DFT results

| Formula | Space group | expt. | Method | Remark | V/N [A^3/atom] |
|---|---|---|---|---|---|
| wurtzite HgTe | - | HgTe (F-43m): volume 33.50 Å³/atom (diffraction) | PBEsol | - | 34.6 |
| Nb2Cu | I4/mcm, #140 | - | CHGNet 0.3.0 (machine-learned potential) | - | 16.2 |
| ordered Sn1.25Si0.75GeC | Cm, #8 | - | r²SCAN | - | 19.0 |
| Cd2Zn4S2Te3Se | C2, #5 | - | Stillinger-Weber (force field) | doubtful: it relaxed to a cell whose proportions differ from the given one's by over 8% | 24.3 |
| ordered SrCuInSe1.5S1.5 | Cm, #8 | - | r²SCAN | - | 22.4 |
| Ta8Rh2GaSn | P422, #89 | - | r²SCAN | - | 17.6 |
| IrCoAl2 | P4/mmm, #123 | - | MACE-MPA-0 (machine-learned potential) | - | 12.8 |
| TiTaNb | I4mm, #107 | - | PBEsol | - | 17.1 |